Relaxed structures from a DFT study of Re on As's site in As2Se3 (P21/c)

They can include metastable forms and reference structures, such as a clean host or a free molecule. Learned potentials proposed many of the starting structures, and made any amorphous part.

A periodic cell (As47ReSe72, charge +1, atomic moments summing to 2.6 μB), relaxed in r2SCAN+rVV10:
120
Lattice="0.1042 9.9959 12.0943 -0.1042 9.9959 -12.0943 -12.9675 9.9959 -0.0064" pbc="T T T"
Se -2.512 12.108 -10.729
Se -6.442 15.92 -10.267
As -11.353 18.063 -9.252
As -3.944 13.143 -9.085
Se -0.558 11.002 -7.892
Se -4.165 11.036 -7.787
Se -8.427 17.017 -7.532
Se -12.78 17.063 -7.532
Se -2.419 13.996 -7.375
Se -6.588 13.821 -7.282
Re -2.173 11.892 -6.309
As -5.993 11.775 -6.232
As -10.36 21.728 -6.236
As -2.679 8.352 -5.872
As -7.029 18.243 -5.931
As -11.359 18.253 -5.921
Se -2.033 6.263 -4.897
Se -2.046 16.15 -4.877
Se -10.71 16.19 -4.892
Se -6.367 16.199 -4.873
Se -0.556 12.684 -4.675
Se -4.416 12.87 -4.706
Se -8.911 12.973 -4.619
Se -8.962 22.957 -4.643
Se -4.234 9.114 -4.159
Se -12.839 19.083 -4.17
Se -8.543 19.075 -4.208
Se -4.184 19.081 -4.209
As -4.82 6.969 -3.208
As -0.462 6.962 -3.192
As -9.139 16.958 -3.216
As -4.795 16.977 -3.201
As -0.474 16.955 -3.206
As -5.958 11.919 -2.863
As -10.299 11.958 -2.882
As -10.354 21.977 -2.893
As -6.041 21.963 -2.914
As -1.818 11.85 -2.753
Se -2.281 4.127 -1.953
Se -2.338 14.044 -1.891
Se -10.894 14.07 -1.875
Se -6.525 14.087 -1.943
Se -10.918 24.099 -1.903
Se -6.23 7.98 -1.488
Se -1.88 7.989 -1.483
Se -10.54 17.972 -1.489
Se -6.206 17.993 -1.484
Se -1.888 17.978 -1.492
Se -8.666 11.199 -1.252
Se -0.144 1.21 -1.218
Se -0.101 11.193 -1.183
Se -8.787 21.194 -1.218
Se -4.456 21.213 -1.242
Se -4.501 11.186 -1.122
As -3.826 3.311 -0.265
As -12.451 13.254 -0.179
As -8.057 13.266 -0.207
As -12.433 23.267 -0.181
As -8.128 23.255 -0.186
As -3.829 13.284 -0.122
As -4.815 6.777 0.117
As -0.487 6.779 0.123
As -9.142 16.756 0.119
As -4.791 16.807 0.134
As -0.495 16.774 0.131
As -9.157 26.755 0.118
Se -8.492 8.816 1.154
Se -4.19 8.833 1.17
Se -12.804 18.822 1.164
Se -8.502 18.816 1.153
Se -4.146 18.868 1.165
Se -12.802 28.835 1.152
Se -6.714 12.054 1.446
Se -6.72 22.023 1.422
Se -11.033 22.052 1.429
Se -11.099 12.032 1.476
Se -2.402 12.066 1.456
Se -2.03 5.957 1.829
Se -10.652 15.915 1.843
Se -6.292 15.955 1.862
Se -2.011 15.959 1.863
Se -10.668 25.937 1.851
As -6.927 8.04 2.833
As -2.6 8.076 2.829
As -11.237 18.035 2.835
As -6.933 18.065 2.835
As -2.559 18.098 2.83
As -12.533 13.054 3.165
As -8.148 13.068 3.153
As -3.809 13.067 3.186
As -8.113 23.038 3.156
As -12.433 23.06 3.159
Se -8.748 10.935 4.123
Se -0.057 10.941 4.147
Se -4.391 10.937 4.156
Se -8.67 20.92 4.16
Se -12.654 17.024 4.549
Se -4.017 7.077 4.554
Se -8.328 17.037 4.557
Se -3.965 17.149 4.591
Se -6.585 13.819 4.838
Se -2.227 13.833 4.849
Se -10.842 23.815 4.827
Se -10.98 13.783 4.856
As -5.921 11.758 5.865
As -1.566 11.774 5.874
As -10.214 21.757 5.871
As -2.577 8.224 6.166
As -11.256 18.242 6.156
As -6.943 18.262 6.164
Se -10.604 16.186 7.195
Se -6.269 16.209 7.192
Se -4.529 12.984 7.466
Se -0.158 12.992 7.474
Se -12.77 19.075 7.881
Se -8.462 19.087 7.885
As -9.042 16.964 8.877
As -1.585 11.989 9.182
Se -6.53 14.09 10.173
Se -10.442 17.986 10.602

A periodic cell (As47ReSe72, charge +3, atomic moments summing to 0.8 μB), relaxed in r2SCAN+rVV10:
120
Lattice="0.1042 9.9959 12.0943 -0.1042 9.9959 -12.0943 -12.9675 9.9959 -0.0064" pbc="T T T"
Se -2.545 12.07 -10.761
Se -6.455 15.902 -10.28
As -4.053 13.027 -9.218
As -11.376 18.01 -9.228
Se -0.686 11.095 -7.932
Se -4.065 11.02 -7.79
Se -2.173 14.37 -7.54
Se -8.433 16.94 -7.516
Se -12.786 16.989 -7.52
Se -6.53 13.776 -7.21
Re -2.27 12.377 -6.502
As -5.924 11.706 -6.199
As -10.362 21.68 -6.157
As -2.705 8.262 -5.889
As -11.373 18.204 -5.93
As -7.033 18.16 -5.919
Se -2.073 6.203 -4.867
Se -4.143 12.728 -4.898
Se -10.719 16.16 -4.868
Se -6.367 16.143 -4.806
Se -2.092 16.13 -4.83
Se -0.716 12.551 -4.737
Se -8.948 12.973 -4.646
Se -8.958 22.931 -4.59
Se -4.245 9.101 -4.18
Se -12.863 19.067 -4.209
Se -8.547 19.06 -4.227
Se -4.195 19.069 -4.225
As -4.84 6.982 -3.198
As -0.489 6.962 -3.206
As -9.157 16.966 -3.204
As -4.802 16.993 -3.161
As -0.474 16.954 -3.177
As -10.281 11.957 -2.913
As -6.02 21.948 -2.902
As -10.296 21.951 -2.808
As -1.969 11.889 -2.659
As -6.333 12 -2.621
Se -2.206 4.107 -1.964
Se -10.906 24.076 -1.851
Se -10.835 14.029 -1.841
Se -2.419 14.089 -1.814
Se -6.669 14.22 -1.739
Se -6.26 8.001 -1.484
Se -1.897 8.002 -1.497
Se -10.56 17.999 -1.486
Se -6.209 18.036 -1.46
Se -1.895 17.975 -1.475
Se -8.411 11.219 -1.346
Se -0.124 1.159 -1.183
Se -0.174 11.217 -1.214
Se -4.438 21.216 -1.215
Se -4.66 11.211 -1.077
Se -8.695 21.196 -1.149
As -3.811 3.355 -0.329
As -12.415 13.203 -0.163
As -12.449 23.261 -0.153
As -3.915 13.293 -0.051
As -8.034 23.275 -0.142
As -8.124 13.289 0.004
As -4.84 6.791 0.103
As -0.478 6.806 0.085
As -9.173 16.767 0.112
As -4.816 16.81 0.146
As -0.509 16.753 0.146
As -9.181 26.757 0.12
Se -8.512 8.8 1.192
Se -4.207 8.825 1.191
Se -12.854 18.831 1.182
Se -8.531 18.801 1.188
Se -4.147 18.841 1.209
Se -12.835 28.802 1.195
Se -11.033 22.028 1.415
Se -11.028 11.985 1.478
Se -2.454 12.043 1.455
Se -6.573 22.03 1.494
Se -6.733 12.05 1.556
Se -2.076 5.921 1.738
Se -10.693 15.91 1.827
Se -10.686 25.905 1.837
Se -6.328 15.918 1.855
Se -2.037 15.9 1.851
As -2.612 8.014 2.814
As -11.26 18.028 2.83
As -6.945 7.999 2.861
As -6.957 18.016 2.854
As -2.58 18.013 2.869
As -12.435 13.03 3.167
As -3.8 13.031 3.249
As -12.432 23.018 3.155
As -8.045 23.027 3.214
As -8.165 13.05 3.284
Se -8.756 10.893 4.206
Se -4.381 10.891 4.196
Se -0.019 10.893 4.152
Se -8.619 20.887 4.158
Se -4.015 6.981 4.565
Se -12.658 17.005 4.557
Se -8.349 17.005 4.583
Se -4.013 17.052 4.599
Se -10.819 23.781 4.806
Se -10.966 13.748 4.919
Se -6.572 13.788 4.922
Se -2.178 13.778 4.879
As -10.217 21.704 5.824
As -5.892 11.714 5.916
As -1.52 11.712 5.89
As -2.585 8.19 6.169
As -11.269 18.22 6.167
As -6.942 18.233 6.17
Se -10.607 16.186 7.234
Se -6.311 16.196 7.234
Se -0.09 12.925 7.49
Se -4.49 12.955 7.491
Se -12.808 19.058 7.874
Se -8.484 19.115 7.875
As -9.052 17.006 8.909
As -1.541 11.945 9.194
Se -6.487 14.089 10.185
Se -10.464 18.023 10.629

A periodic cell (As23ReSe36, charge +2, atomic moments summing to 1.7 μB), relaxed in r2SCAN+rVV10 with forces of up to 0.19 eV/Å left:
60
Lattice="0 9.9959 0 0.1042 0 12.0943 12.9675 0 0.0064" pbc="T T T"
As 3.839 6.742 0.167
As 8.214 6.824 0.183
As 12.538 6.786 0.196
Se 4.488 8.801 1.196
Se 0.222 8.854 1.209
Se 8.85 8.883 1.218
Se 10.544 2.189 1.407
Se 1.925 2.116 1.46
Se 6.269 2.109 1.469
Se 2.329 5.944 1.907
Se 6.695 5.948 1.89
Se 10.973 5.997 1.891
As 6.05 8.047 2.886
As 1.753 8.062 2.907
As 10.453 8.134 2.868
As 9.091 3.057 3.081
As 0.513 3.197 3.124
As 4.833 3.098 3.19
Se 4.284 0.933 4.108
Se 12.445 1.179 4.079
Se 8.873 0.947 4.4
Se 0.322 7.024 4.596
Se 4.675 7.007 4.609
Se 9.019 7.211 4.622
Se 10.527 4.191 4.773
Se 2.034 3.76 4.899
Se 6.455 3.825 4.872
Re 10.801 2.042 5.611
As 2.732 1.66 5.832
As 6.982 1.772 5.928
As 1.748 8.174 6.225
As 6.068 8.214 6.225
As 10.495 8.251 6.28
Se 2.418 6.113 7.244
Se 11.063 6.127 7.271
Se 6.771 6.175 7.258
Se 12.356 2.31 7.355
Se 8.61 2.805 7.428
Se 4.141 2.854 7.451
Se 4.541 9.027 7.939
Se 0.266 8.972 7.984
Se 8.948 9.06 7.986
As 3.962 6.904 8.932
As 8.313 6.94 8.953
As 12.662 6.852 8.962
As 2.803 1.843 9.223
As 7.028 1.846 9.276
As 11.123 1.754 9.43
Se 2.174 3.985 10.141
Se 10.733 4.024 10.133
Se 6.511 4.052 10.128
Se 2.548 7.938 10.636
Se 11.238 7.918 10.639
Se 6.886 7.974 10.647
Se 4.46 1.163 10.87
Se 12.897 1.155 10.947
Se 8.552 1.195 11.013
As 0.626 3.263 11.864
As 4.994 3.278 11.889
As 9.162 3.375 11.871

A periodic cell (As23ReSe36, charge +2, atomic moments summing to 1.7 μB), relaxed in r2SCAN+rVV10 with forces of up to 0.13 eV/Å left:
60
Lattice="0 9.9959 0 0.1042 0 12.0943 12.9675 0 0.0064" pbc="T T T"
As 3.763 6.783 0.146
As 8.149 6.825 0.185
As 12.493 6.795 0.172
Se 4.422 8.83 1.183
Se 0.152 8.869 1.188
Se 8.793 8.886 1.208
Se 1.966 2.091 1.416
Se 10.602 2.146 1.379
Se 6.275 2.133 1.491
Se 2.268 5.95 1.883
Se 6.61 5.951 1.878
Se 10.919 5.988 1.852
As 10.398 8.123 2.848
As 1.688 8.074 2.879
As 5.982 8.058 2.865
As 9.213 3.109 3.066
As 0.542 3.173 3.088
As 4.866 3.122 3.246
Se 4.291 0.935 4.103
Se 12.518 1.165 4.089
Se 8.959 0.96 4.309
Se 0.272 7.033 4.575
Se 4.616 7.009 4.595
Se 8.954 7.212 4.599
Se 10.701 4.255 4.704
Se 2.039 3.787 4.864
Se 6.541 3.773 4.894
Re 10.795 2.103 5.607
As 2.739 1.692 5.805
As 7.113 1.699 5.907
As 1.683 8.202 6.197
As 6.023 8.217 6.197
As 10.436 8.247 6.261
Se 2.388 6.157 7.224
Se 12.39 2.254 7.343
Se 8.81 2.705 7.308
Se 10.985 6.129 7.27
Se 6.682 6.181 7.262
Se 4.158 2.912 7.404
Se 4.489 9.083 7.902
Se 0.188 8.96 7.962
Se 8.876 9.042 7.967
As 8.243 6.937 8.947
As 3.906 6.975 8.923
As 12.601 6.838 8.951
As 2.866 1.911 9.186
As 11.136 1.747 9.428
As 6.873 1.892 9.376
Se 2.233 4.021 10.138
Se 10.743 4.017 10.13
Se 6.524 4.14 10.197
Se 11.18 7.92 10.623
Se 2.48 8.001 10.625
Se 6.835 7.989 10.649
Se 4.639 1.217 10.783
Se 12.967 1.163 10.894
Se 8.486 1.21 11.016
As 0.668 3.26 11.844
As 9.196 3.361 11.887
As 5.002 3.338 11.963

A periodic cell (As23ReSe36, charge +2, atomic moments summing to 1.7 μB), relaxed in r2SCAN+rVV10 with forces of up to 0.21 eV/Å left:
60
Lattice="0 9.9959 0 0.1042 0 12.0943 12.9675 0 0.0064" pbc="T T T"
As 3.84 6.698 0.185
As 8.198 6.822 0.189
As 12.516 6.759 0.215
Se 0.252 8.832 1.189
Se 4.472 8.785 1.168
Se 8.839 8.91 1.171
Se 1.923 2.114 1.403
Se 6.201 2.139 1.437
Se 10.494 2.241 1.362
Se 2.325 5.906 1.931
Se 6.714 5.992 1.937
Se 10.953 6.015 1.954
As 10.458 8.2 2.824
As 1.78 8.04 2.904
As 6.035 8.101 2.882
As 0.452 3.037 3.085
As 9.132 3.254 3.071
As 4.792 3.125 3.169
Se 12.634 0.856 4.065
Se 4.222 0.959 4.078
Se 8.841 1.073 4.267
Se 4.662 7.027 4.595
Se 0.299 7.09 4.598
Se 9.065 7.375 4.646
Se 10.742 3.753 4.825
Se 1.873 3.717 4.893
Se 6.415 3.838 4.857
Re 10.99 1.488 5.563
As 2.694 1.65 5.828
As 6.986 1.785 5.875
As 1.774 8.182 6.237
As 6.036 8.236 6.224
As 10.395 8.592 6.31
Se 11.076 6.417 7.134
Se 2.426 6.091 7.203
Se 6.78 6.186 7.218
Se 12.3 2.355 7.343
Se 4.077 2.854 7.443
Se 8.507 2.81 7.477
Se 0.361 8.993 8.038
Se 4.523 8.993 7.967
Se 8.814 9.143 8.044
As 3.966 6.845 8.918
As 8.293 6.943 8.935
As 12.628 6.871 8.933
As 2.7 1.871 9.21
As 6.957 1.901 9.221
As 11.097 1.652 9.423
Se 10.722 3.965 10.048
Se 2.071 4.02 10.11
Se 6.402 4.079 10.103
Se 2.544 7.858 10.634
Se 6.848 7.935 10.643
Se 11.23 7.899 10.653
Se 12.88 1.121 10.942
Se 4.293 1.174 10.897
Se 8.482 1.232 10.972
As 0.566 3.259 11.84
As 9.152 3.392 11.818
As 4.907 3.289 11.867

A periodic cell (As23ReSe36, charge -2), relaxed in r2SCAN+rVV10 with forces of up to 0.17 eV/Å left:
60
Lattice="0 9.9959 0 0.1042 0 12.0943 12.9675 0 0.0064" pbc="T T T"
As 4.532 3.035 0.057
As 12.371 6.821 0.124
As 3.74 6.746 0.153
As 8.122 6.836 0.191
Se 2.466 2.139 1.223
Se 10.671 2.369 1.232
Se 4.345 8.828 1.165
Se 0.115 8.855 1.199
Se 8.711 8.942 1.19
Se 6.103 1.962 1.587
Se 2.218 5.901 1.872
Se 6.601 5.99 1.908
Se 10.856 6.053 1.85
As 9.082 3.308 2.812
As 1.607 8.003 2.892
As 5.923 8.113 2.856
As 10.32 8.216 2.858
As 4.829 2.92 3.433
As 12.843 2.678 3.76
Se 9.361 1.147 4.081
Se 4.196 0.777 4.272
Se 12.88 0.452 4.511
Se 10.37 4.201 4.629
Se 0.215 6.921 4.591
Se 4.609 6.984 4.584
Se 8.867 7.316 4.596
Se 1.922 3.668 4.817
Se 6.66 3.553 4.953
Re 11.197 2.069 5.594
As 7.501 1.466 5.729
As 2.573 1.698 5.913
As 1.607 8.202 6.175
As 6.006 8.218 6.183
As 10.341 8.337 6.281
Se 9.238 2.364 7.159
Se 2.305 6.135 7.223
Se 6.59 6.147 7.248
Se 10.929 6.157 7.229
Se 12.766 2.852 7.365
Se 4.168 2.953 7.377
Se 0.133 9.039 7.913
Se 4.435 9.074 7.863
Se 8.763 9.016 8.002
As 8.182 6.843 8.932
As 12.495 6.885 8.906
As 3.863 6.952 8.883
As 2.87 2.019 9.143
As 11.538 1.951 9.264
As 6.883 2.16 9.306
Se 10.892 4.134 10.066
Se 6.588 4.296 10.14
Se 2.404 4.14 10.172
Se 4.776 1.174 10.602
Se 2.461 7.966 10.62
Se 6.796 7.951 10.633
Se 11.116 8.019 10.595
Se 0.243 1.288 10.915
Se 8.511 1.305 10.893
As 9.241 3.429 11.75
As 0.932 3.325 11.97

A periodic cell (As47ReSe72, charge +1, atomic moments summing to 2.5 μB), relaxed in r2SCAN+rVV10:
120
Lattice="0.1042 9.9959 12.0943 -0.1042 9.9959 -12.0943 -12.9675 9.9959 -0.0064" pbc="T T T"
Se -2.524 12.115 -10.734
Se -6.435 15.922 -10.273
As -11.349 18.068 -9.269
As -3.95 13.156 -9.082
Se -0.582 10.983 -7.888
Se -4.185 11.048 -7.793
Se -8.428 17.03 -7.543
Se -12.782 17.087 -7.541
Se -2.404 13.982 -7.376
Se -6.591 13.843 -7.304
Re -2.183 11.877 -6.306
As -6.012 11.804 -6.231
As -10.375 21.733 -6.237
As -2.679 8.402 -5.876
As -11.355 18.274 -5.933
As -7.03 18.254 -5.942
Se -2.034 6.308 -4.911
Se -2.062 16.137 -4.88
Se -10.716 16.207 -4.903
Se -6.375 16.208 -4.882
Se -0.562 12.655 -4.665
Se -4.44 12.925 -4.725
Se -8.912 12.976 -4.609
Se -8.982 22.964 -4.646
Se -4.231 9.144 -4.155
Se -12.817 19.107 -4.168
Se -8.533 19.09 -4.21
Se -4.173 19.078 -4.216
As -4.823 6.991 -3.225
As -0.454 6.983 -3.206
As -0.474 16.948 -3.22
As -9.134 16.966 -3.231
As -4.797 16.978 -3.212
As -10.303 11.964 -2.871
As -5.949 11.954 -2.86
As -10.393 22.006 -2.896
As -6.069 21.966 -2.899
As -1.84 11.854 -2.738
Se -2.303 4.142 -1.959
Se -10.912 14.073 -1.866
Se -6.518 14.118 -1.934
Se -2.36 14.055 -1.887
Se -10.943 24.127 -1.899
Se -6.235 7.988 -1.497
Se -1.874 8.002 -1.492
Se -10.541 17.972 -1.499
Se -6.203 17.991 -1.488
Se -1.89 17.967 -1.503
Se -8.649 11.212 -1.26
Se -0.154 1.221 -1.226
Se -0.103 11.201 -1.186
Se -8.831 21.212 -1.215
Se -4.455 21.222 -1.248
Se -4.507 11.209 -1.108
As -3.839 3.322 -0.264
As -12.471 13.26 -0.167
As -8.047 13.278 -0.208
As -12.452 23.277 -0.173
As -8.157 23.268 -0.183
As -3.828 13.296 -0.097
As -4.818 6.784 0.102
As -0.485 6.784 0.109
As -9.15 16.752 0.109
As -4.785 16.808 0.129
As -0.503 16.766 0.129
As -9.158 26.756 0.106
Se -8.498 8.819 1.145
Se -12.813 28.834 1.143
Se -4.201 8.835 1.169
Se -12.816 18.823 1.164
Se -8.521 18.813 1.15
Se -4.151 18.873 1.161
Se -6.724 22.035 1.416
Se -11.054 22.057 1.432
Se -11.139 12.02 1.482
Se -6.723 12.056 1.451
Se -2.404 12.066 1.47
Se -2.024 5.959 1.819
Se -10.65 15.911 1.842
Se -6.28 15.959 1.865
Se -2.006 15.952 1.878
Se -10.655 25.936 1.852
As -6.926 8.045 2.817
As -2.602 8.075 2.819
As -11.242 18.034 2.825
As -6.936 18.072 2.82
As -2.549 18.106 2.815
As -12.564 13.045 3.173
As -8.162 13.069 3.153
As -3.826 13.053 3.2
As -8.126 23.047 3.152
As -12.442 23.065 3.17
Se -8.778 10.937 4.11
Se -0.065 10.94 4.144
Se -4.414 10.919 4.154
Se -8.679 20.926 4.157
Se -4.019 7.064 4.539
Se -12.667 17.027 4.537
Se -8.33 17.05 4.546
Se -3.957 17.185 4.592
Se -10.997 13.784 4.847
Se -6.587 13.807 4.836
Se -2.233 13.824 4.849
Se -10.833 23.814 4.824
As -5.939 11.744 5.87
As -1.568 11.767 5.879
As -10.216 21.759 5.88
As -11.269 18.249 6.139
As -2.578 8.211 6.152
As -6.952 18.286 6.152
Se -10.62 16.196 7.186
Se -6.284 16.233 7.184
Se -4.556 12.977 7.473
Se -0.165 13.001 7.472
Se -12.778 19.074 7.87
Se -8.47 19.101 7.881
As -9.051 16.975 8.862
As -1.601 12.003 9.18
Se -6.561 14.102 10.173
Se -10.447 17.991 10.599

A periodic cell (As23ReSe36, charge +1, atomic moments summing to 2.4 μB), relaxed in r2SCAN+rVV10 with forces of up to 0.16 eV/Å left:
60
Lattice="0 9.9959 0 0.1042 0 12.0943 12.9675 0 0.0064" pbc="T T T"
As 3.76 6.789 0.118
As 12.449 6.87 0.097
As 8.121 6.838 0.152
Se 4.442 8.817 1.182
Se 0.105 8.909 1.173
Se 8.735 8.883 1.225
Se 2.012 2.001 1.335
Se 6.223 2.078 1.547
Se 10.598 2.135 1.46
Se 10.902 5.977 1.744
Se 6.602 5.917 1.846
Se 2.221 5.974 1.822
As 1.677 8.102 2.826
As 5.986 8.005 2.867
As 10.322 8.049 2.851
As 0.526 3.058 3.068
As 4.813 2.999 3.319
As 9.522 3.246 3.354
Se 12.57 1.069 4.13
Se 4.151 0.833 4.166
Se 9.027 0.732 4.453
Se 0.288 7.081 4.547
Se 11.309 4.306 4.583
Se 4.608 6.927 4.572
Se 8.929 6.989 4.567
Se 2.013 3.773 4.833
Se 6.509 3.567 4.94
Re 10.792 2.165 5.544
As 2.624 1.69 5.848
As 7.217 1.506 5.962
As 6.037 8.126 6.158
As 1.684 8.239 6.181
As 10.361 8.152 6.19
Se 8.893 2.768 7.154
Se 2.34 6.182 7.221
Se 6.676 6.11 7.272
Se 10.983 6.101 7.294
Se 12.392 2.593 7.353
Se 4.103 2.897 7.409
Se 0.13 9.046 7.864
Se 8.827 9.016 7.893
Se 4.526 9.055 7.854
As 8.236 6.929 8.938
As 3.895 6.978 8.901
As 12.553 6.95 8.926
As 2.81 1.953 9.204
As 11.11 1.924 9.345
As 6.794 2.052 9.477
Se 2.233 4.056 10.176
Se 10.682 4.122 10.263
Se 6.412 4.247 10.366
Se 2.506 8.046 10.604
Se 6.817 8.011 10.615
Se 11.135 8.041 10.588
Se 4.659 1.231 10.755
Se 12.907 1.229 10.829
Se 8.441 1.276 11.038
As 0.669 3.249 11.881
As 9.2 3.361 12.043
As 4.905 3.296 12.092

A periodic cell (As23ReSe36, charge +3, net moment 1 μB), relaxed in HSE06:
60
Lattice="0 9.9959 0 0.1042 0 12.0943 12.9675 0 0.0064" pbc="T T T"
As 3.739 6.759 0.147
As 12.466 6.815 0.138
As 8.122 6.846 0.153
Se 0.091 8.838 1.22
Se 4.391 8.77 1.229
Se 8.762 8.853 1.248
Se 10.482 2.153 1.367
Se 1.921 2.056 1.483
Se 6.373 2.105 1.605
Se 2.209 5.948 1.845
Se 6.599 5.937 1.821
Se 10.856 5.952 1.77
As 1.65 8.031 2.877
As 5.962 7.99 2.884
As 10.346 8.023 2.857
As 9.057 3.11 2.983
As 0.548 3.095 3.177
As 4.924 3.063 3.34
Se 4.336 0.909 4.213
Se 12.379 1.172 4.15
Se 9.047 1.07 4.321
Se 10.858 4.42 4.598
Se 0.269 6.999 4.583
Se 4.627 6.952 4.614
Se 8.949 7.04 4.603
Se 2.074 3.709 4.911
Se 6.566 3.728 4.986
Re 10.808 2.413 5.586
As 2.743 1.627 5.877
As 7.21 1.647 5.926
As 6.02 8.143 6.215
As 1.671 8.154 6.202
As 10.386 8.18 6.226
Se 8.986 2.643 7.234
Se 12.372 2.552 7.347
Se 2.329 6.134 7.268
Se 6.685 6.144 7.314
Se 10.958 6.128 7.279
Se 4.114 2.859 7.481
Se 0.139 8.997 7.879
Se 4.473 9.029 7.878
Se 8.861 9.043 7.904
As 12.58 6.916 8.921
As 3.875 6.952 8.924
As 8.242 6.978 8.944
As 2.901 1.854 9.287
As 11.155 1.869 9.406
As 6.791 1.955 9.473
Se 10.728 4.082 10.202
Se 2.346 3.941 10.292
Se 6.447 4.183 10.314
Se 2.481 7.974 10.63
Se 6.832 8.011 10.629
Se 11.179 7.963 10.602
Se 4.792 1.201 10.803
Se 12.934 1.203 10.87
Se 8.468 1.245 11.034
As 0.681 3.23 11.909
As 9.142 3.396 11.871
As 5.056 3.296 12.091

A periodic cell (As23ReSe36, charge +2, net moment 2 μB), relaxed in HSE06:
60
Lattice="0 9.9959 0 0.1042 0 12.0943 12.9675 0 0.0064" pbc="T T T"
As 4.929 3.317 0.016
As 12.395 6.826 0.133
As 3.683 6.795 0.168
As 8.079 6.813 0.176
Se 4.358 8.802 1.24
Se 8.687 8.84 1.25
Se 12.973 8.848 1.238
Se 10.593 2.18 1.284
Se 2.038 2.093 1.476
Se 6.314 2.084 1.579
Se 6.531 5.93 1.842
Se 10.818 5.962 1.782
Se 2.157 5.967 1.862
As 9.228 3.225 2.934
As 5.913 7.994 2.895
As 10.265 8.019 2.876
As 1.58 8.058 2.878
As 0.578 2.958 3.219
As 5.001 3.071 3.377
Se 4.313 0.939 4.23
Se 9.182 1.1 4.159
Se 12.632 0.969 4.267
Se 10.944 4.128 4.5
Se 0.217 7.033 4.599
Se 4.558 6.972 4.621
Se 8.884 7.002 4.602
Se 2.082 3.768 4.888
Se 6.71 3.657 4.986
Re 11.006 2.173 5.678
As 7.373 1.526 5.789
As 2.75 1.714 5.901
As 5.972 8.14 6.221
As 1.597 8.22 6.213
As 10.275 8.159 6.237
Se 9.121 2.356 7.239
Se 6.559 6.117 7.321
Se 10.93 6.12 7.263
Se 2.265 6.201 7.277
Se 12.567 2.775 7.444
Se 4.142 2.951 7.478
Se 8.758 8.966 7.947
Se 13.016 9.023 7.902
Se 4.441 9.066 7.883
As 8.156 6.882 8.948
As 12.492 6.929 8.928
As 3.82 6.998 8.936
As 2.88 1.972 9.257
As 11.356 1.872 9.353
As 6.762 1.955 9.474
Se 10.765 4.047 10.162
Se 2.36 4.041 10.305
Se 6.454 4.181 10.33
Se 2.437 8.02 10.649
Se 6.782 7.954 10.642
Se 11.097 7.978 10.615
Se 4.732 1.246 10.8
Se 0.098 1.243 10.911
Se 8.461 1.216 10.979
As 9.198 3.34 11.835
As 0.74 3.28 11.951

A periodic cell (As23ReSe36, charge +1, net moment 3 μB), relaxed in HSE06:
60
Lattice="0 9.9959 0 0.1042 0 12.0943 12.9675 0 0.0064" pbc="T T T"
As 3.807 6.736 0.186
As 8.178 6.8 0.196
As 12.489 6.778 0.192
Se 0.174 8.829 1.2
Se 4.46 8.789 1.195
Se 8.793 8.857 1.214
Se 10.562 2.176 1.4
Se 1.885 2.087 1.5
Se 6.235 2.075 1.457
Se 2.284 5.961 1.904
Se 6.659 5.973 1.896
Se 10.933 6.018 1.894
As 1.71 8.068 2.891
As 6.015 8.06 2.88
As 10.397 8.14 2.861
As 9.144 3.175 3.055
As 0.452 3.088 3.186
As 4.848 3.076 3.188
Se 4.265 0.956 4.143
Se 12.53 1.052 4.192
Se 8.925 1.057 4.294
Se 4.656 7.031 4.605
Se 0.301 7.08 4.602
Se 9.014 7.21 4.625
Se 6.483 3.784 4.845
Se 10.642 4.02 4.755
Se 2.018 3.769 4.87
As 7.105 1.73 5.841
Re 10.886 1.897 5.782
As 2.724 1.72 5.851
As 1.716 8.207 6.237
As 6.037 8.204 6.229
As 10.419 8.302 6.28
Se 2.363 6.146 7.241
Se 11.061 6.209 7.233
Se 6.72 6.168 7.255
Se 12.515 2.631 7.43
Se 8.657 2.776 7.404
Se 4.131 2.879 7.459
Se 4.514 9.001 7.934
Se 0.239 9.012 7.978
Se 8.863 9.029 7.981
As 3.919 6.896 8.918
As 8.266 6.913 8.939
As 12.619 6.9 8.943
As 7.115 1.845 9.232
As 2.802 1.896 9.23
As 11.277 1.803 9.342
Se 6.547 4.009 10.12
Se 10.741 3.994 10.149
Se 2.223 4.003 10.218
Se 2.54 7.91 10.641
Se 6.87 7.918 10.648
Se 11.216 7.923 10.641
Se 4.443 1.164 10.844
Se 12.975 1.176 10.926
Se 8.576 1.18 10.984
As 0.652 3.247 11.898
As 5.02 3.241 11.862
As 9.213 3.311 11.879

A periodic cell (As23ReSe36), relaxed in HSE06 with forces of up to 0.17 eV/Å left:
60
Lattice="0 9.9959 0 0.1042 0 12.0943 12.9675 0 0.0064" pbc="T T T"
As 3.852 6.706 0.209
As 12.515 6.749 0.238
As 8.213 6.781 0.203
Se 0.277 8.806 1.181
Se 4.506 8.781 1.175
Se 8.816 8.87 1.164
Se 10.506 2.185 1.414
Se 1.852 2.106 1.496
Se 6.155 2.122 1.456
Se 2.333 5.934 1.931
Se 6.704 5.976 1.922
Se 10.964 6.054 1.978
As 10.465 8.245 2.811
As 1.787 8.057 2.903
As 6.056 8.074 2.872
As 9.205 3.299 3.137
As 0.331 3.011 3.171
As 4.783 3.093 3.207
Se 12.609 0.783 4.118
Se 4.191 0.966 4.139
Se 8.835 1.114 4.236
Se 4.686 7.036 4.589
Se 0.325 7.169 4.623
Se 9.137 7.555 4.689
Se 1.858 3.711 4.88
Se 10.725 3.652 4.931
Se 6.425 3.793 4.86
Re 10.942 1.275 5.622
As 2.667 1.703 5.866
As 7.058 1.75 5.862
As 6.055 8.216 6.225
As 1.811 8.228 6.26
As 10.383 8.942 6.309
Se 11.106 6.706 7.077
Se 2.438 6.131 7.205
Se 6.777 6.186 7.23
Se 12.226 2.415 7.352
Se 8.52 2.76 7.505
Se 4.07 2.87 7.466
Se 4.554 8.982 7.961
Se 8.692 9.203 8.025
Se 0.497 9.038 8.113
As 3.975 6.858 8.913
As 12.619 6.933 8.905
As 8.338 6.986 8.88
As 2.684 1.928 9.233
As 6.973 1.894 9.24
As 11.252 1.576 9.376
Se 10.743 3.825 10.075
Se 6.392 4.039 10.148
Se 2.124 4.044 10.2
Se 2.582 7.848 10.645
Se 6.896 7.872 10.639
Se 11.264 7.906 10.674
Se 4.258 1.176 10.894
Se 13.02 1.12 10.952
Se 8.43 1.2 11.005
As 0.589 3.229 11.899
As 4.885 3.252 11.884
As 9.212 3.292 11.857
